Calculated properties

According to DFT-HSE06, Sr2ZrSnO6 [P21/c] has a theoretical smallest valence-to-conduction band separation at the same k-point of 6.00 eV. According to DFT-PBE, L12 CoNi3 [Pm-3m] has a crystal density of 8.95 g/cm3, an energy relative to the most stable decomposition products of 22 meV per atom, a cohesive energy of 4.81 eV/atom and a density of states at the Fermi level of 1.63 per eV per atom. According to DFT-r2SCAN, Sr2Pb2EuCu3O8 [P4/mmm] has a volume of 14.4 A^3/atom. According to DFT-r2SCAN, KTl [R3m] has a volume of 44.8 A^3/atom. According to r2SCAN+rVV10, La3ScSe6 [R-3c] has a crystal density of 5.93 g/cm3, an energy relative to the most stable decomposition products of 78 meV per atom and a cohesive energy of 5.51 eV/atom. According to DFT-PBE, YbSO4 [P6422] has a magnetic moment per atom of 0.00 Bohr magnetons per atom. According to r2SCANh, RbCaSb [P4/nmm] has a theoretical smallest valence-to-conduction band separation at the same k-point of 2.61 eV, a crystal density of 3.33 g/cm3 and an energy relative to the most stable decomposition products of -99 meV per atom. At the DFT-HSE06 level, RhGeTe [P21/c] shows a theoretical electronic band gap of 0.68 eV. According to DFT-r2SCAN, Li2BeH4 [F-43m] has a volume of 10.1 A^3/atom. When Li2BeH4 (P21/c) is measured, the volume is 8.76 Å³/atom (293 K, diffraction). According to r2SCAN+U+rVV10, CoMoCl6 [P1] (remark: the magnetic order is undecided) has a maximum magnetic moment on an individual atom of 2.65 Bohr magnetons, a magnetisation μ_0M of 0.06 T and a lowest energy among non-FM spin configurations, referenced to FM of -11 meV per magnetic atom. At the DFT-HSE06 level, Na4BeO3 [Imm2] shows a theoretical smallest valence-to-conduction band separation at the same k-point of 3.45 eV, a crystal density of 2.51 g/cm3 and an energy relative to the most stable decomposition products of 226 meV per atom. At the r2SCAN+rVV10 level, Gd2ZnSb4 [P-4m2] shows a crystal density of 7.84 g/cm3, an energy relative to the most stable decomposition products of -2 meV per atom, a cohesive energy of 3.86 eV/atom and a density of states at the Fermi level of 0.32 per eV per atom. According to DFT-r2SCAN, Mn2Co2Ga3 [I4/mmm] has a maximum magnetic moment on an individual atom of 3.55 Bohr magnetons, a magnetisation μ_0M of 0.00 T, an unsigned degree of spin polarisation at E_F of 0.0 % and a lowest energy among non-FM spin configurations, referenced to FM of -6 meV per magnetic atom. According to DFT-PBEsol, LiAgS [P42/ncm] has a magnetic moment per atom of 0.00 Bohr magnetons per atom. At the DFT-r2SCAN level, nickel monosilicide (NiSi) [Pmmn] shows a bulk modulus K of 185 GPa. Measurements on NiSi (Pmmn) find a bulk modulus of 162 GPa (powder, 300 K, diamond anvil cell XRD to 44 GPa). According to DFT-r2SCAN, BiGaO3 [R3c] has a crystal density of 8.95 g/cm3, an energy relative to the most stable decomposition products of 51 meV per atom and a cohesive energy of 4.38 eV/atom.